First-principles data

## monoclinic CrThF<sub>6</sub> (chromium thorium fluoride) (space group #13)
r2SCAN+rVV10 results
density: 5.65 g cm⁻³
energy relative to competing phases: 55 meV atom⁻¹
cohesive energy E<sub>c</sub>: 5.70 eV per atom

## Br3 Fe1 K1 (space group No. 62)
r²SCAN results
mean atomic volume: 27.9 Å^3/atom

## Pd2Si (space group P-62m)
PBE results
density: 9.24 g cm⁻³
energy relative to competing phases: -106 meV atom⁻¹
cohesive energy E<sub>c</sub>: 4.68 eV per atom
total density of states (TDOS) at E<sub>F</sub>: 0.21 per eV per atom
observed: density 9.589 g/cm³ (Fe2P type, X-ray density)

## monoclinic KHg<sub>5</sub>Br<sub>11</sub> (potassium mercury bromide) (space group #12)
r2SCAN+D3 results
density: 5.90 g cm⁻³
energy relative to competing phases: 3 meV atom⁻¹

## tetragonal Li<sub>2</sub>YBO<sub>4</sub> (space group #121)
r²SCAN results
mean atomic volume: 8.8 Å^3/atom

## hexagonal RbFe<sub>2</sub>O<sub>4</sub> (rubidium iron oxide) (space group #182)
r²SCAN results
formation energy from the elements: -1.61 eV per atom

## monoclinic B<sub>2</sub>O<sub>3</sub> (boron oxide) (space group #9)
r²SCAN results
mean atomic volume: 7.2 Å^3/atom
observed: B2O3 (P3121): volume 9.05 Å³/atom (diffraction)

## Rb3Ba2BiI4 (space group P2/m)
r²SCAN results
net magnetic moment μ: 0.00 μB/atom

## monoclinic DyWO<sub>4</sub>Cl (space group #12)
r2SCAN+rVV10 results
compression modulus: 82 GPa

## monoclinic NaNiF<sub>4</sub> (sodium nickel fluoride) (space group #14)
HSE06 results
computed VBM–CBM gap: 2.99 eV

## hexagonal Ni<sub>2</sub>Te<sub>3</sub> (nickel telluride) (space group #194)
r²SCAN results
mean atomic volume: 21.9 Å^3/atom

## Mn2Co3NiSi2 (space group P4/nmm)
r²SCAN results
largest atom-resolved magnetic moment: 3.34 Bohr magnetons
net magnetization: 1.36 T
abs((N_↑ − N_↓)/(N_↑ + N_↓)) at E<sub>F</sub>: 55 %
lowest energy among non-FM spin configurations, referenced to FM: 28 meV per magnetic atom

## rhombohedral CaLaV<sub>2</sub>O<sub>6</sub> (calcium lanthanum vanadium oxide) (space group #155)
r²SCAN results
density: 5.52 g cm⁻³
energy relative to competing phases: 6 meV atom⁻¹
cohesive energy E<sub>c</sub>: 6.41 eV per atom
total density of states (TDOS) at E<sub>F</sub>: 0.19 per eV per atom

## cubic In<sub>2</sub>SiF<sub>6</sub> (space group #225)
r²SCAN results
formation energy from the elements: -2.73 eV per atom

## B3 magnesium selenide
r2SCAN+rVV10 results
compression modulus: 51 GPa
observed: MgSe (Fm-3m): bulk modulus 62.8 GPa (powder, energy-dispersive X-ray diffraction under pressure)

## Mn3IrH (space group P63/mmc)
r²SCAN results
net magnetic moment μ: 0.00 μB/atom

## monoclinic CaCd<sub>2</sub>AsP (space group #10)
HSEsol results
formation energy from the elements: -0.68 eV per atom

## manganite (manganese oxyhydroxide)
r2SCAN+U results
density: 4.22 g cm⁻³
energy relative to competing phases: 24 meV atom⁻¹
observed: density 4.3 g/cm³ (manganite (γ))

## Ca2GeO4 (space group Pnma)
r²SCAN results
computed minimum direct energy gap: 4.44 eV

## hexagonal Sc<sub>6</sub>ZrAs<sub>3</sub> (scandium zirconium arsenide) (space group #186)
PBE results
density: 4.61 g cm⁻³
energy relative to competing phases: 17 meV atom⁻¹
cohesive energy E<sub>c</sub>: 4.86 eV per atom
total density of states (TDOS) at E<sub>F</sub>: 0.67 per eV per atom

## Mn2B (space group Pnma)
r²SCAN results
density: 7.02 g cm⁻³
energy relative to competing phases: 107 meV atom⁻¹
cohesive energy E<sub>c</sub>: 4.42 eV per atom
total density of states (TDOS) at E<sub>F</sub>: 0.22 per eV per atom
observed: Mn2B (CuAl2 type, I4/mcm): density 7.2 g/cm³ (directly measured, not X-ray, direct density measurement)

## CsCd2Se3 (space group C2)
G0W0@r2SCAN (with r2SCAN's spin-orbit coupling added) results
computed smallest direct gap from G0W0 with spin-orbit coupling: 2.61 eV
computed E<sub>g</sub>,dir − E<sub>g</sub> (G0W0+SOC): 0.00 eV

## ZnFe2TcO6 (space group R32)
r²SCAN results
density: 5.95 g cm⁻³
energy relative to competing phases: 32 meV atom⁻¹
cohesive energy E<sub>c</sub>: 5.05 eV per atom

## orthorhombic Li<sub>7</sub>O<sub>2</sub>Br<sub>3</sub> (space group #65)
PBE results
net magnetic moment μ: 0.00 μB/atom